V₂InN in #194 by SevenNet-0 (machine-learned potential) -> E_form -0.62 eV/atom
ZrCuSi in P63/mmc by HSE -> calculated energy gap 0.00 eV
YPd in Pm-3m by MEAM (force field) -> bulk elastic modulus 107 GPa
Co8NiIr in P3m1 by SevenNet-0 (machine-learned potential) -> atomic volume 11.5 Å3/atom
BiAt₃ in #148 by vdW-DF2 -> C33 14.67 GPa, C44 4.12 GPa, ν_VRH 0.285
Pd2AgCu2In in P-6m2, at 8 GPa by HSE -> electronic density of states near the Fermi level (within about 0.2 eV) 0.245 states/eV per atom
Nb₁₂MoW₃ in #139, (001) in-plane biaxial strain of +0.5% by r²SCAN -> electronic density of states near the Fermi level (within about 0.4 eV) 1.084 states/eV per atom, strain energy per atom 0.741 meV/atom, direction-averaged in-plane stress σ_ip (positive for tension) 1.371 GPa
Ag₂MoO₄ in #227 by PBE0 -> calculated direct gap E_g,dir 4.367 eV; vs measured: optical gap = 3.38 eV (the highest of five samples, the lowest being 3.30 eV, at an unstated temperature, by diffuse reflectance, on a powder)
4Ha-TaSe₂ by LDA -> electronic density of states near the Fermi level (within about 0.4 eV) 0.678 states/eV per atom
W₄Te₇S in #6, (001) in-plane biaxial strain of +0.75% by rVV10 -> atomic volume 26.3 Å3/atom
Ta2GaCl6 in C2/m, -1.5% biaxial strain in the (001) plane by r2SCAN+rVV10 -> atomic volume 22.5 Å3/atom
Ti₃Ag₃Pd₂ in #166 by GGA-PBEsol -> atomic volume 15.8 Å3/atom
Ga₈PAs₄Sb₃ in #160 by r²SCAN -> atomic volume 24.7 Å3/atom
FeZn2InN in P4/mmm by PET-OMat-S (machine-learned potential) (remark: not the ground state) -> E_form 0.31 eV/atom
Ba₂AlNbO₆ in #225, (111) in-plane biaxial strain of +2% by GGA-PBEsol -> calculated direct gap E_g,dir 2.905 eV
PtN₂O₂ in #166 by r2SCAN+rVV10 -> lattice parameter along the a axis 3.145 angstrom, theoretical density 6.371 g/cm^3, average nearest-neighbor distance 1.666 angstrom
In₂Ga₃P₅ in #44, (100) in-plane biaxial strain of -1.6% by MACE-MPA-0 (machine-learned potential) -> atomic volume 22.7 Å3/atom
CaBiSe₂Br in #12, (001) in-plane biaxial strain of -0.75% by r²SCAN -> calculated energy gap 1.93 eV
Sc₃CrN₄ in #13 by GGA-PBEsol (remark: not the ground state) -> E_form -1.70 eV/atom
Ti₂SSe₃, free-standing 2D crystal by rSCAN -> work function 5.55 eV
Zr₂TiTaS₈ in #164 by LDA -> electronic density of states near the Fermi level (within about 0.4 eV) 0.305 states/eV per atom
NaLiAgF₆ in #163 by SCAN (remark: doubtful: it includes the strain energy of another functional's geometry) -> E_form -1.95 eV/atom
Li4Nb4SO7 in Cm, +2.25% biaxial strain in the (001) plane by BEEF-vdW (remark: doubtful) -> m_e* 1.34 m₀
Ge₆SSe₃Te₂ in #156, (0001) in-plane biaxial strain of +1% by r²SCAN -> atomic volume 24.7 Å3/atom
Ga3In4As4Sb3 in R3m by MACE-MPA-0 (machine-learned potential) -> atomic volume 29.7 Å3/atom
C₁₈H₁₂Br₄ in #2, under 6 GPa pressure by DSH (remark: doubtful: the k-mesh, or the interpolation on it, may be too coarse) -> calculated direct gap E_g,dir 2.035 eV
YSc2Pd3 in P4/mmm, -0.8% biaxial strain in the (001) plane by r²SCAN -> ε_zz (z normal to the (001) plane) 0.702 %
TiMoPd4 in C2/m by LDA -> calculated energy gap 0.00 eV
MgAg₂Sn in #123 by LDA (remark: without LO-TO splitting) -> highest optical phonon frequency at Γ 235 cm^-1
C₃H₅N₉ in #2 by r2SCAN+D3(BJ) -> atomic volume 9.6 Å3/atom; vs measured: volume = 9.92 Å³/atom (150 K, diffraction)
tetragonal LiYO2 in I41/amd by r²SCAN (remark: doubtful) -> orientationally averaged effective hole mass (harmonic average) 0.936 m₀
Co2IrSi2 in P3m1 by r²SCAN -> net spin moment 0.46 μ_B/atom